First-principles data

| Crystal | Space group | observed | Functional | Result |
|---|---|---|---|---|
| Bi1 Li1 Te2 | R-3m | - | DFT-r2SCAN | density-of-states mass of the electrons 0.67 mₑ; electron mass in the lightest direction in r2SCAN 0.23 mₑ; electron mass in the heaviest direction in r2SCAN 0.42 mₑ; electrons' distance to the next band at their edge 0.42 eV; density-of-states mass of the holes 1.05 mₑ; hole mass in the lightest direction 0.60 mₑ |
| BS | Pnnm | BS (R-3m): hole mass = 0.93 m_e (in the basal plane, 295 K, micro-ARPES) | r²SCAN+rVV10 | density-of-states mass of the electrons 2.25 mₑ; electron mass in the lightest direction 0.46 mₑ; electron mass in the heaviest direction 2.02 mₑ; electrons' distance to the next band at their edge 0.01 eV; density-of-states mass of the holes 1.03 mₑ; hole mass in the lightest direction 0.39 mₑ |
| Ag1 Cu1 I2 | I-42d | - | r²SCAN+D4 | density-of-states mass of the electrons 0.19 mₑ; electrons' least distance to the next band, among the states near their edge 1.56 eV; electron mass in the lightest direction 0.20 mₑ; electron mass in the heaviest direction 0.20 mₑ; electrons' distance to the next band at their edge 1.65 eV; density-of-states mass of the holes 1.85 mₑ |
| CaGeSe2 | Pm | - | r²SCAN+rVV10 | density-of-states mass of the electrons 0.75 mₑ; electron mass in the lightest direction 0.21 mₑ; electron mass in the heaviest direction 1.20 mₑ; electrons' distance to the next band at their edge 0.63 eV; density-of-states mass of the holes 0.55 mₑ; hole mass in the lightest direction 0.29 mₑ |
| Ga2 In1 Lu1 O6 | Pna21 | - | DFT-r2SCAN | density-of-states mass of the electrons 0.31 mₑ; electron mass in the lightest direction 0.30 mₑ; electron mass in the heaviest direction 0.32 mₑ; electrons' distance to the next band at their edge 2.02 eV; density-of-states mass of the holes 13.63 mₑ; hole mass in the lightest direction 6.79 mₑ |
| chromium sulfide chloride | I41md | - | r²SCAN+rVV10 | density-of-states mass of the electrons 1.60 mₑ; electron mass in the lightest direction 0.90 mₑ; electron mass in the heaviest direction 1.42 mₑ; electrons' distance to the next band at their edge 0.03 eV; density-of-states mass of the holes 6.79 mₑ; hole mass in the lightest direction 3.16 mₑ |
| Al1 Cr1 Te2 | I-42d | - | r²SCAN+rVV10 | density-of-states mass of the electrons 0.39 mₑ; electron mass in the lightest direction 0.26 mₑ; electron mass in the heaviest direction 0.92 mₑ; electrons' distance to the next band at their edge 0.28 eV; density-of-states mass of the holes 7.49 mₑ; hole mass in the lightest direction 3.46 mₑ |
| Sn2SeI2 | R-3m | - | DFT-r2SCAN | density-of-states mass of the electrons 0.29 mₑ; electron mass in the lightest direction 0.25 mₑ; electron mass in the heaviest direction 0.53 mₑ; electrons' distance to the next band at their edge 0.79 eV; density-of-states mass of the holes 0.26 mₑ; hole mass in the lightest direction 0.22 mₑ |
| Ba1 P2 Pb2 | P63/mmc | - | r²SCAN+rVV10 | density-of-states mass of the electrons 0.13 mₑ; electron mass in the lightest direction 0.12 mₑ; electron mass in the heaviest direction 0.20 mₑ; electrons' distance to the next band at their edge 0.33 eV; density-of-states mass of the holes 0.23 mₑ; hole mass in the lightest direction 0.14 mₑ |
| alpha-Mg3Bi2 | P-3m1 | - | r²SCAN+rVV10 | density-of-states mass of the electrons 0.65 mₑ; electron mass in the lightest direction 0.15 mₑ; electron mass in the heaviest direction 0.20 mₑ; electrons' distance to the next band at their edge 1.35 eV; density-of-states mass of the holes 0.51 mₑ; hole mass in the lightest direction 0.08 mₑ |